Simulation summary

[r2SCAN] Ag₄InSn₂Sb [Pmm2, No. 25] (remark: doubtful: it relaxed to a cell whose proportions differ from the given one's by over 8%): volume = 22 Å³/atom
[r2SCAN] Cu₂NbVO₆ [R3, No. 146]: volume = 11 Å³/atom
[r2SCAN+rVV10] CdLa₂MnO₆ [R3̄, No. 148]: volume = 13 Å³/atom
[PBEsol] MgZr4In5 [P4/mmm]: volume = 21 Å³/atom
[r2SCAN] FeInO₄ [P2₁/c, No. 14]: volume = 11 Å³/atom
[PET-OMat-S (machine-learned potential)] Lu3PBi2 [P-3m1], -1.5% biaxial strain in the (0001) plane: volume = 26 Å³/atom
[PBEsol] Cr8Pt [I4/mmm]: volume = 12 Å³/atom
[LDA] Ga3AlNP3 [Amm2]: volume = 17 Å³/atom
[r2SCAN] FePd₄Ni₄ [C2/m, No. 12], biaxially strained by +2% in the (100) plane: volume = 13 Å³/atom
[r2SCAN+rVV10] SrMn₃O₄ [Cmmm, No. 65]: volume = 13 Å³/atom
[MACE-MPA-0 (machine-learned potential)] ZrNb₃CrN₅ [R3m, No. 160]: volume = 11 Å³/atom
[PBEsol] CuInTe₂ [Pmn2₁, No. 31]: volume = 30 Å³/atom [experiment: CuInTe2 (I-42d): volume 29.33 Å³/atom (diffraction)]
[r2SCAN] M'-type YTaO₄: volume = 12 Å³/atom [experiment: volume 12.21 Å³/atom (diffraction)]
[r2SCAN] PbHgS₂ [I4̄2d, No. 122]: volume = 27 Å³/atom
[r2SCAN] Mn₂FeIr₂CoAl₂ [P4̄m2, No. 115] (remark: doubtful): volume = 13 Å³/atom
[HSE06] Rb₂LiNF₆ [Fm3̄m, No. 225]: volume = 13 Å³/atom